Calculations on Mg2Cd4Se3Te3 in P3m1 (pressurized to 6 GPa) with HSE06 yield a calculated energy band gap of 1.63 eV.
Calculations on ordered NaCl0.8Br0.2 in R-3m (biaxial ε∥ = -1.5%, (0001) plane) with PBEsol yield a cell volume per atom of 22.3 Å^3/atom.
Calculations on WMoS2Se2 in P-6m2 with PBE+D3(BJ) yield a calculated energy band gap of 0.83 eV. As measured, WMoS2Se2 (alloy, P63/mmc) has an optical gap of 1.74 eV (nanostructure, UV-Vis absorbance).
With PBEsol, we obtain for CuAg2TeS3Br in Cm a me* of 0.25 m0.
Calculations on Ba2YTaO6 in P4/mmm with CHGNet 0.3.0 (machine-learned potential) yield a cell volume per atom of 15.7 Å^3/atom.
Calculations on YCu4Al8 in I4/mmm (-1% biaxial strain in the (100) plane) with PBE yield an electronic density of states near the Fermi level (within about 0.4 eV) of 0.271 states/eV per atom and an E_strain of 2.026 meV per atom.
With PBEsol, we obtain for Ag2CuAl in P3m1 (-1.6% uniaxial strain along [11-20]) a cell volume per atom of 14.9 Å^3/atom.
With PET-OMat-S (machine-learned potential), we obtain for Sc2AsPO8 in I-4m2 (biaxial ε∥ = +1.5%, (001) plane) a cell volume per atom of 11.7 Å^3/atom.